BiCuOI$_2$ (P4/nmm, No. 129) by DFT-HSE06 → calculated lowest direct bandgap 1.00 eV
Rb$_2$ZnTiO$_4$ (rubidium zinc titanium oxide) (Pc, No. 7) by DFT-HSE06 → calculated lowest direct bandgap 5.32 eV
NaBiTi2O6 (R3) by DFT-HSE06 → calculated lowest direct bandgap 4.14 eV, calculated band gap with SOC 3.76 eV [lab value: Bi0.5Na0.5TiO3 (rhombohedral perovskite, R3c): band gap = 3.3 eV; Na0.5Bi0.5TiO3 (alloy, R3c): optical gap = 3.03 eV (ceramic, direct-gap Tauc plot, UV-visible Tauc plot)]
K$_3$Ta$_3$O$_6$(BO$_3$)$_2$ (P$\bar{6}$2m, No. 189) by DFT-HSE06 → calculated lowest direct bandgap 4.41 eV [lab value: band gap = 4.2 eV (powder)]
ordered K$_{0.5}$Na$_{0.5}$Cl (I4$_1$/amd, No. 141) by DFT-HSE06 → calculated lowest direct bandgap 6.45 eV
lithium uranate (Pbam, No. 55) by DFT-HSE06 → calculated lowest direct bandgap 4.07 eV
bismuth zinc titanate (I4mm, No. 107) by DFT-HSE06 → calculated lowest direct bandgap 3.82 eV
CsGeI3 (R3m) by DFT-HSE06 → calculated lowest direct bandgap 1.02 eV, mass density 4.62 g/cm³ [lab value: band gap = 1.63 eV]
Hg3SnF6 (P-1) by DFT-HSE06 → calculated lowest direct bandgap 3.18 eV
Mg$_2$MnAs$_2$ (magnesium manganese arsenide) (P$\bar{3}$m1, No. 164) by DFT-HSE06 → calculated lowest direct bandgap 1.82 eV
silicon dioxide (I$\bar{4}$2d, No. 122) by DFT-HSE06 → calculated lowest direct bandgap 7.83 eV [lab value: SiO2 (P42/mnm): optical gap = 8.75 eV (single crystal, 290 K, optical absorption threshold)]
β-bismuth monoiodide (C2/m, No. 12) by DFT-HSE06 → calculated lowest direct bandgap 1.10 eV [lab value: band gap = 0.14 eV (ARPES on cleaved)]
LiHg$_2$TaF$_8$ (lithium mercury tantalum fluoride) (C2/c, No. 15) by DFT-HSE06 → calculated lowest direct bandgap 4.95 eV, calculated band gap with SOC 4.97 eV, mass density 5.70 g/cm³, decomposition energy (negative if stable) 29 meV per atom
Na$_4$SrSb$_2$ (sodium strontium antimonide) (R$\bar{3}$m, No. 166) by DFT-HSE06 → calculated lowest direct bandgap 1.35 eV
RbMgHF$_2$ (Pmma, No. 51) by DFT-HSE06 → calculated lowest direct bandgap 5.81 eV
orthorhombic tin(II) fluoride by DFT-HSE06 → calculated lowest direct bandgap 4.91 eV